Calculated properties

[PET-MAD-S 1.6+D3(BJ) (machine-learned potential)] S10SnTi4 (#12), (001) plane strained biaxially by +1.2%: energy relative to the unstrained structure = 1.819 meV atom⁻¹, average in-plane stress (σ_xx + σ_yy)/2 (tensile > 0) = 1.120 GPa
[HSEsol] ScRh4In3 (R-3m), +6.75% shear strain between [1-100] and [0001] (remark: doubtful: the average over energy may be far from the value at the Fermi level itself, and can even change the other way): electronic density of states near the Fermi level (within about 0.2 eV) = 0.340 states/eV per atom
[DFT-PBEsol] Mg6ScY (#123): volume = 23.6 Å3/atom
[TPSS] NbWRuCo5 (Pmm2) (remark: doubtful: the average over energy may be far from the value at the Fermi level itself, and can even change the other way): electronic density of states near the Fermi level (within about 0.2 eV) = 0.822 states/eV per atom
[DFT (LDA)] MoS8V2W (#44) (remark: doubtful): volume = 16.3 Å3/atom
[DFT-PBEsol] CrF6Hf (#139), at p = 3 GPa: volume = 16.3 Å3/atom
[DFT (r2SCAN)] CoRh5 (#164), (0001) plane strained biaxially by +0.5%: magnetic moment per atom = 0.46 μB/atom
[MACE-MPA-0 (machine-learned potential)] AuIn4Ni3Sr4 (#6): B_0 = 43 GPa
[HSEsol] Au4CuIn4 (#121): electronic density of states near the Fermi level (within about 0.2 eV) = 0.269 states/eV per atom
[PBEsol+D3(BJ)] Be3Pb3S2Se4 (#8), uniaxial strain ∥ [010]: -0.75%: energy relative to the unstrained structure = 0.288 meV atom⁻¹, uniaxial tensile stress (negative in compression) = -0.517 GPa
[vdW-DF2] HfMo4O16Zr (#5), (001) plane strained biaxially by +0.5%: calculated bandgap energy = 2.95 eV
[HISS] α-La2O6W, (001) plane strained biaxially by -0.75%: electron effective mass m* = 1.40 m0
[DFT (r2SCAN)] HfLuN4Ti2 (#10): E_f = -1.96 eV atom⁻¹
[DD-r2SCANH] C14H6Mn2O6 (#2), at p = 6 GPa: calculated minimum direct band gap = 5.185 eV
[DFT-PBEsol] Al3GaInSb5 (#160), R3m site ordering, fraction of unlike pairs = 29%: volume = 30.2 Å3/atom
[PET-OMAD-S (machine-learned potential)] Nb4Ta2Ti (#12): E_f = 0.02 eV atom⁻¹
[SevenNet-0 (machine-learned potential)] Sr4AuZn3 (Pmm2): B_0 = 23 GPa
[DFT (r2SCAN)] CdHg2S5Zn2 (#160): volume = 23.2 Å3/atom
[DFT-PBEsol] CuHSe (Ama2): aggregate shear-wave velocity V_S = 1.402 km/s, elastic Debye temperature θ_D = 193.2 K
[SevenNet-l3i5 (machine-learned potential)] SnGe4O5 (C2/m) (remark: doubtful: it relaxed to a cell whose proportions differ from the given one's by over 8%): lowest optical-branch frequency at the BZ center (negative for an imaginary mode) = -120.5 1/cm
[AM05] AuIn2 (#62), (100) plane strained biaxially by -0.8%: electronic density of states near the Fermi level (within about 0.4 eV) = 0.378 states/eV per atom
[SevenNet-0 (machine-learned potential)] lead orthosilicate (Pb2SiO4) (#62): volume = 16.2 Å3/atom [expt.: Pb2SiO4 (C2): volume 16.01 Å³/atom (diffraction)]
[PET-OMat-S (machine-learned potential)] TaMo2Te6 (C2/m) (remark: doubtful: it includes the strain energy of another functional's geometry): E_f = -0.24 eV atom⁻¹
[DFT (r2SCAN)] Ti4IrCo (P4/mmm), +1.2% shear strain between [100] and [001] (remark: doubtful): magnetic moment per atom = 0.08 μB/atom